First-principles data

Formula	Symmetry	System	Theory	Remark	Result	experiment
monoclinic NaAlSe₂ (sodium aluminum selenide)	C2/c	(001) plane strained biaxially by +1.6%	hybrid DFT (HSE06)	-	distance from Al to its farthest first-shell neighbor 2.400 angstrom	-
rock-salt InSe	Fm-3m	-	DFT (PBEsol)	without LO-TO splitting	highest-frequency Γ mode without LO–TO splitting 101 cm-1	InSe (gamma (layered), R3m): highest zone-centre phonon = 227 cm⁻¹ (Raman)